DFT (r2SCAN) gives BCdHf (space group P3̄m1, trigonal) a cell volume per atom of 15.7 Å^3/atom. DFT (r2SCAN) gives B₂C₂La (space group P4/mbm, tetragonal) a cell volume per atom of 11.6 Å^3/atom. When it is measured, the volume is 11.55 Å³/atom (diffraction). DFT (PBEsol) gives MnP-type GeNi a cell volume per atom of 13.1 Å^3/atom. When it is measured, the volume is 13.40 Å³/atom (diffraction). BEEF-vdW predicts that Ca₂PdSr (space group Cmcm, orthorhombic) has a cell volume per atom of 34.7 Å^3/atom. r2SCAN+rVV10 gives Cl₂GeLa₂ (space group R3̄m, rhombohedral) a cell volume per atom of 30.6 Å^3/atom. DFT (r2SCAN) gives AlLiN₄Si₂ (space group I4̄, tetragonal) a cell volume per atom of 9.6 Å^3/atom. DFT (r2SCAN) predicts that Mn₃Si₂Te₆ (space group P3̄1c, trigonal) has a cell volume per atom of 28.1 Å^3/atom. DFT (r2SCAN) gives Ir₂OsRh₂ (space group C2/m, monoclinic) a cell volume per atom of 13.9 Å^3/atom. DFT (r2SCAN) predicts that Ca₃Li₂Rh₇ (space group R3̄m, rhombohedral) has a cell volume per atom of 17.0 Å^3/atom. DFT (r2SCAN) gives diopside (CaMgO₆Si₂) a cell volume per atom of 11.0 Å^3/atom. In the lab, it shows a volume of 10.93 Å³/atom (10 K, diffraction). DFT (r2SCAN) gives LaPd2In (space group P63/mmc) a cell volume per atom of 22.1 Å^3/atom. In experiments on LaPd2In (P63/mmc), the volume is 21.84 Å³/atom (293 K, diffraction). r2SCAN+rVV10 predicts that CPV₂ MAX phase has a cell volume per atom of 11.0 Å^3/atom. DFT (PBE) gives AuSb₃Th₂ (space group P4̄m2, tetragonal) a cell volume per atom of 28.5 Å^3/atom. r2SCAN+rVV10 predicts that chalcopyrite ZnSnP2 (space group I-42d) has a cell volume per atom of 22.4 Å^3/atom. r2SCAN+rVV10 predicts that BaSrPdHg (space group F-43m) has a cell volume per atom of 29.6 Å^3/atom. DFT (r2SCAN) gives F₆SiSr (space group R3̄m, rhombohedral) a cell volume per atom of 11.6 Å^3/atom. r2SCAN+rVV10 predicts that Ag₂Cl₆KSc (space group P2₁, monoclinic) has a cell volume per atom of 23.6 Å^3/atom. DFT (r2SCAN) gives Ge₃In₂O₁₈Te₃ (space group P321, trigonal) a cell volume per atom of 11.8 Å^3/atom. r2SCAN+rVV10 gives Br₅CsSn₂ (space group I4/mcm, tetragonal) a cell volume per atom of 33.8 Å^3/atom. Measurements on it find a volume of 34.36 Å³/atom (diffraction). DFT (r2SCAN) predicts that CsO₃Pa (space group C2/m, monoclinic) has a cell volume per atom of 22.0 Å^3/atom. r2SCAN+rVV10 predicts that CsRu₂Sb₂ (space group I4/mmm, tetragonal) has a cell volume per atom of 27.5 Å^3/atom. DFT (r2SCAN) predicts that LiO₂RbZn (space group I4̄m2, tetragonal) has a cell volume per atom of 14.0 Å^3/atom. r2SCAN+rVV10 predicts that BaGaInTe₄ (space group P4/nbm, tetragonal) has a cell volume per atom of 35.5 Å^3/atom. DFT (r2SCAN) gives LiZn(CO₃)(OH) (space group Pmn2₁, orthorhombic) a cell volume per atom of 10.4 Å^3/atom.